{"compound": "CO2", "space_group": "R-3c, rhombohedral", "method": "r2SCAN+rVV10", "volume [Å³/atom]": 13, "experimental value": "CO2 (Pa-3): volume 14.82 Å³/atom (150 K, diffraction)"}
{"compound": "Hf6PdC4", "space_group": "Cmcm, orthorhombic", "method": "r2SCAN", "volume [Å³/atom]": 15}
{"compound": "Cs10AlO5", "space_group": "Pnnm", "method": "r2SCAN+rVV10", "volume [Å³/atom]": 50}
{"compound": "Ag4CuPd3O8", "space_group": "C2/m, monoclinic", "method": "r2SCAN", "volume [Å³/atom]": 13}